DFT results

r2SCAN gives Mg2 O5 Y2 (space group R-3m) a mass per unit volume of 4.44 g/cm^3, a ΔE vs. competing phases of 254 meV atom⁻¹ and a cohesion energy of 6.09 eV/atom.

r²SCAN+U gives Li4FeRh5O11 (space group P63/mmc) (remark: the magnetic order is undecided) a magnetization M of 0.0 Bohr magnetons per atom.

the RPA on formation and cohesion (on r²SCAN's orbitals) predicts that half-Heusler HfIrAs has a RPA atomization energy per atom of 6.38 eV/atom.

r2SCAN predicts that CrGe3 (space group Cmmm) has a heat of formation of 0.1 eV/atom.

r2SCAN predicts that Al5 C3 N1 (space group P6₃mc) has a heat of formation of -0.5 eV/atom.

r2SCAN gives Sc4O5 (space group I4/m) a modulus of elasticity in shear of 103 GPa and a Young's modulus E of 258 GPa.

r²SCAN+rVV10 gives Bi1 Mn1 Si2 (space group P4/mmm) a heat of formation of -0.1 eV/atom.

SCAN gives K4CaRhNb4O15 (space group P4/m) (remark: the magnetic order is undecided) a magnetization M of 0.0 Bohr magnetons per atom.

r2SCAN gives Hg1 Na1 Ti1 (space group Pbcm) a heat of formation of -0.1 eV/atom.

r²SCAN+rVV10 gives Mg2Sc2Se5 (space group C2/m) a mass per unit volume of 4.39 g/cm^3, a ΔE vs. competing phases of 47 meV atom⁻¹ and a cohesion energy of 4.55 eV/atom.

r2SCAN predicts that O4 Tc1 Zr1 (space group I-4m2) has a mass per unit volume of 5.25 g/cm^3, a ΔE vs. competing phases of 124 meV atom⁻¹ and a cohesion energy of 6.47 eV/atom.

r²SCAN+U+rVV10 gives Bi2Fe2O5 (space group I4/mmm) a mass per unit volume of 7.88 g/cm^3 and a ΔE vs. competing phases of 232 meV atom⁻¹.

r²SCAN+rVV10 gives Ag1 F2 Mo1 O4 P1 (space group I-4) a heat of formation of -2.1 eV/atom.

Measurements on RbCl (Fm-3m) find a volume of 35.63 Å³/atom (diffraction). r2SCAN predicts that rock-salt RbCl (space group Fm-3m) (no spin) has an atomic volume of 36 Å^3/atom.

r2SCAN gives a Cu1 Mn2 Ni1(112) slab (space group I4/mmm) a surface formation energy of 1.8 J/m^2.

r2SCAN predicts that Cu1 N1 Sr1 (space group P4/mmm) (no spin) has a mass per unit volume of 5.17 g/cm^3, a cohesion energy of 3.95 eV/atom and a density of states at the Fermi level of 0.22 per eV per atom.

r2SCAN gives K1 N22 Ti22 (space group P4/mmm) a mass per unit volume of 4.79 g/cm^3, a ΔE vs. competing phases of 63 meV atom⁻¹, a cohesion energy of 6.49 eV/atom and a density of states at the Fermi level of 0.40 per eV per atom.

r2SCAN predicts that Co6 Pt1 Rh1 (space group P4/mmm) has a magnetization M of 1.7 Bohr magnetons per atom.

r2SCAN predicts that Cu3 Ir1 O5 (space group P2₁/c) has an atomic volume of 10 Å^3/atom.

HSE06 gives Al3 In1 N4 (space group Cm) a calculated band gap of 3.5 eV.

r²SCAN+D4 predicts that Nb1 Se6 V1 (space group P2₁/m) has a heat of formation of -0.7 eV/atom.

r2SCAN gives a Co1 Fe7 Rh6(112) slab (space group P4/mmm) a surface formation energy of 2.3 J/m^2.

r²SCAN+U predicts that Cu2 F6 Fe1 (space group Pnnn) has a heat of formation of -2.0 eV/atom.

r2SCAN gives Zr9C (space group P63/mmc) a mass per unit volume of 6.38 g/cm^3, a ΔE vs. competing phases of 28 meV atom⁻¹, a cohesion energy of 6.08 eV/atom and a density of states at the Fermi level of 0.68 per eV per atom.

r2SCAN predicts that Cr2 Ge1 Mn1 (space group Fm-3m) has a magnetization M of 0.2 Bohr magnetons per atom.

r2SCAN predicts that Al4 Be1 Fe2 Rh3 (space group P4/mmm) has a calculated band gap of 0.0 eV.

r²SCAN+rVV10 predicts that Ag4 Ba1 O3 (space group Pbcm) has a mass per unit volume of 7.24 g/cm^3, a ΔE vs. competing phases of 50 meV atom⁻¹ and a cohesion energy of 3.79 eV/atom.

r²SCAN+rVV10 gives an As4 Ga2 Hg1 Sn1(101) slab (space group I-4) a surface formation energy of 0.8 J/m^2.

r²SCAN+rVV10 predicts that Mg3WP4 (space group P-3) has a heat of formation of -0.5 eV/atom.

r²SCAN+DMFT at 600 K with U = 4.4 eV, J = 0.49 eV and a fixed double counting, paramagnetic predicts that Al5 C5 V2 (space group P6₃/mmc) (u: 4.4, j: 0.49, double counting: fixed, bands: r2scan, kelvin: 600) has a DMFT-calculated electronic gap of the paramagnet of 0.0 eV, a largest long-lived local moment along one axis in paramagnetic DMFT of 0.73 μ_B and a largest single-axis instantaneous local moment from dynamical mean-field theory of 1.90 μ_B.

r²SCAN+rVV10 predicts that Sr2HgTl (space group Fm-3m) has a bulk modulus of 34 GPa.

r²SCAN+rVV10 predicts that In1 Mo2 N5 Th1 (space group P2₁/m) has an atomic volume of 15 Å^3/atom.